First-principles data

stannite Cu2ZnSiTe4 in I-42m, No. 121, Ir(Zn) defect, 1 in 4 / r²SCAN+D3(BJ)-ATM (remark: doubtful) / substitutional energy 2.14 eV
(001) orthorhombic Al1 Ru6 Ti5 surface in Immm, No. 71, 12.9 Å film / HSE / calculated VBM–CBM gap 0.00 eV
tetragonal LaVO4 in I41/amd, Ga substituting for V, 1 in 6 / HSE / calculated widest gap in the density of states around E_F 3.919 eV / calculated HOMO-LUMO gap 0.000 eV / M_tot per cell 2 μ_B / maximum site-projected spin moment 0.438 μ_B [expt.: undoped LaVO4 (monoclinic monazite, P21/c): band gap 3.5 eV (powder)]
(10-10) hexagonal Cu1 Nb2 Zn3 surface in P6_3/mmc, No. 194, 13.0 Å film / r²SCAN / E_vac − E_F 3.85 eV
(110) tetragonal La3 Sc1 Zn4 surface in P4/mmm, No. 123, 7.4 Å film / HSE03 / E_vac − E_F 3.23 eV
orthorhombic Cs1 H6 Li2 N3 in Cmcm, No. 63, P(N) defect (5-fold site), 1 in 12 / PBEsol+D3(BJ) / calculated widest gap in the density of states around E_F 2.121 eV / calculated HOMO-LUMO gap 2.121 eV
trigonal Ge1 Si11 in P31m, No. 157, neutral Ge(Si) defect (site 4 of 5), 36-atom cell, Si-rich / GGA-PBEsol / formation enthalpy -0.12 eV
monoclinic Ag2 Cu1 Fr3 Sb2 in C2/m, No. 12 / N12 (remark: doubtful) / electron effective mass m* 0.19 m0
zircon-type lutetium orthovanadate in I4_1/amd, No. 141, W(Lu) defect, 16.7% W / r²SCAN+rVV10 / M_tot per cell 3 μ_B / maximum site-projected spin moment 0.721 μ_B
orthorhombic Al12 Fe1 Ru3 in Amm2, No. 38 / HSE / average volume per atom 16.6 Å3/atom
trigonal Li1 Rh1 Se2 in P-3m1, No. 164 / AM05 (remark: doubtful) / electron effective mass m* 0.26 m0
(010) monoclinic Bi1 Ga1 Se3 surface in P2_1/m, No. 11, 11.7 Å film / r²SCAN / surface energy 0.23 J/m^2
Sc6FeSe2 in P-62m, (10-10) surface, 12.7 Å film / r²SCAN / E_vac − E_F 3.11 eV
D024 TiPt3 in P63/mmc / r²SCAN-L / DOS within ~0.4 eV of E_F 0.565 states/eV per atom
tetragonal K2 Na1 O4 Sb1 in I-4, No. 82 / GGA-PBEsol / lowest zone-center optical phonon frequency (negative if imaginary) 39.02 cm⁻¹
Sc6AgTe2 in P-62m, (10-10) surface, 20.2 Å film / r²SCAN / E_vac − E_F 3.54 eV
BaPdLiZn in R3m / r²SCAN / lattice parameter along the a axis 4.501 Å / lattice constant c 16.74 Å / theoretical density 5.363 g cm⁻³ / average nearest-neighbor distance 2.738 Å / average distance from Li to its 6 nearest neighbors 2.685 Å
orthorhombic Ag2 Al1 Au6 in Immm, No. 71 / GGA-PBEsol / bulk modulus B_0 156 GPa
tetragonal Ba1 Bi1 H1 Mg1 in P4/nmm, No. 129 / GGA-PBEsol / lowest zone-center optical phonon frequency (negative if imaginary) 59.17 cm⁻¹
Ag1 As2 Sc1, film, in (101) orientation,, about 11 Å thick (on the ordered crystal's own axes), with Li for the outermost Ag / DFT-LDA / E_vac − E_F 3.39 eV
In2GaBP4 in Pm, neutral Li interstitial, 32-atom cell / GGA-PBEsol (remark: doubtful) / M_tot per cell 0.500 μ_B / maximum site-projected spin moment 0.094 μ_B
(110) tetragonal Ge1 Si5 V1 W2 surface in I4mm, No. 107, 6.8 Å film / r²SCAN / surface energy 2.24 J/m^2
monoclinic Cu1 Ga1 In1 O4 in Cm, No. 8 / r²SCAN / DOS within ~0.4 eV of E_F 0.184 states/eV per atom / spin polarization around the Fermi energy -93.91 % / maximum site-projected spin moment 0.669 μ_B
BaAsF in C2/m / GGA-PBEsol / DOS within ~0.2 eV of E_F 0.126 states/eV per atom